Q: What does DSH give for B4PAsSb2 (R3m) (+1% uniaxial strain along [11-20], other dimensions held)?
A: The computed smallest direct gap is 1.866 eV.

Task: estimate the GFN1-xTB (tight binding) result for ScB3As4 (P-4m2) (remark: doubtful: it relaxed to a cell whose proportions differ from the given one's by over 8%).
Answer: volume 13.7 Å³/atom

Q: What does PBEsol give for MoSiGe (P3212) (+1.5% biaxial strain in the (0001) plane) (remark: without LO-TO splitting)?
A: The top optical phonon is 358 cm-1.

Task: estimate the r2SCAN+D4 result for ZnCdO2 (P4/mmm) (+1.2% uniaxial strain along [001]).
Answer: volume 11.6 Å³/atom

Q: What does HSE06+D3(BJ) give for TaSe2 (R-3m)?
A: The lowest optical phonon at the zone centre (negative if imaginary) is 154.7 cm⁻¹.

Q: What does LDA give for RbCaH2F (P4/mmm)?
A: The volume is 16.5 Å³/atom.

Task: estimate the MACE-MPA-0 (machine-learned potential) result for La2NiSb (Amm2) (on the lattice of Sc2NiSb).
Answer: lowest optical phonon at the zone centre (negative if imaginary) 69.79 cm⁻¹

Q: What does PET-OMAD-S (machine-learned potential) give for Tl2PtBr2Cl4 (I4/mmm)?
A: The energy of formation is -0.77 eV/atom.

Task: estimate the r2SCAN result for Cs2SnHgBr6 (R-3).
Answer: computed smallest direct gap 1.179 eV

Q: What does MACE-MPA-0 (machine-learned potential) give for PdNiCuSi (I-4m2)?
A: The lowest optical phonon at the zone centre (negative if imaginary) is 91.05 cm⁻¹.

Q: What does PBEsol give for InGa4Sb3Te3 (Pmm2) (remark: doubtful: the gap is so narrow that the bands may be crossed or inverted)?
A: The computed band gap is 0.03 eV.

Task: estimate the PBEsol result for K2TeBr4I2 (I4/m) (on the lattice of Rb2TeBr4I2).
Answer: lowest optical phonon at the zone centre (negative if imaginary) 15.58 cm⁻¹, mean electronic relative permittivity 4.421, long-wavelength refractive index (mean over directions) 2.103 and birefringence (extraordinary less ordinary index) 0.190

Task: estimate the r2SCAN result for BeCd2Te3 (P3m1) (-1.2% biaxial strain in the (0001) plane).
Answer: energy relative to the unstrained cell 2.100 meV/atom and mean in-plane stress, positive in tension -0.923 GPa

Q: What does GW (G₀W₀@HSE06) give for SrScAgTe3 (Cmcm)?
A: The computed smallest direct gap is 1.733 eV.

Task: estimate the PBEsol result for MoNi5 (Cmmm) (at 4 GPa).
Answer: density of states within about 0.2 eV of the Fermi level 0.895 states/eV per atom

Task: estimate the r2SCAN result for LiTaRuSn (F-43m).
Answer: computed band gap 0.91 eV

Task: estimate the r2SCAN result for Pb2ZrTiO6 (Cm).
Answer: computed band gap 3.21 eV

Task: estimate the HSE06 result for Sr2GeO4 (Ama2) (-2% biaxial strain in the (010) plane).
Answer: computed band gap 4.92 eV

Task: estimate the BLYP result for SiO2 (C2221) (+4.5% uniaxial strain along [001], other dimensions held) (remark: doubtful: the cell's symmetry or starting geometry may have kept it from a lower structure).
Answer: computed smallest direct gap 5.676 eV
In experiments on unstrained SiO2 (P42/mnm), the optical gap is 8.75 eV (single crystal, 290 K, optical absorption threshold).

Q: What does r2SCAN give for YLaInSn (F-43m)?
A: The energy of formation is -0.65 eV/atom.

Task: estimate the PBEsol result for Cu6AuAl (P-6m2).
Answer: elastic constant C44 39.78 GPa, Poisson's ratio (Hill average) 0.361, longitudinal speed of sound in a polycrystal 4.740 km/s, transverse speed of sound in a polycrystal 2.208 km/s and elastic Debye temperature 319.4 K

Task: estimate the r2SCAN result for MgRuPd2 (P4/mmm).
Answer: computed band gap 0.00 eV

Q: What does r2SCAN+rVV10 give for Sc2TiN3 (Immm) (on the lattice of Sc2ZrN3)?
A: The computed band gap is 0.00 eV.

Q: What does HSE06 give for MnO (P42/mmc) (remark: not the ground state)?
A: The density of states within about 0.2 eV of the Fermi level is 0.084 states/eV per atom, the spin polarisation near the Fermi level is 37.77 % and the largest spin moment on one atom is 4.295 μB.
Experimentally, MnO (phase not stated) has an ordered moment of 4.58 μB (for Mn, type-II antiferromagnetic phase).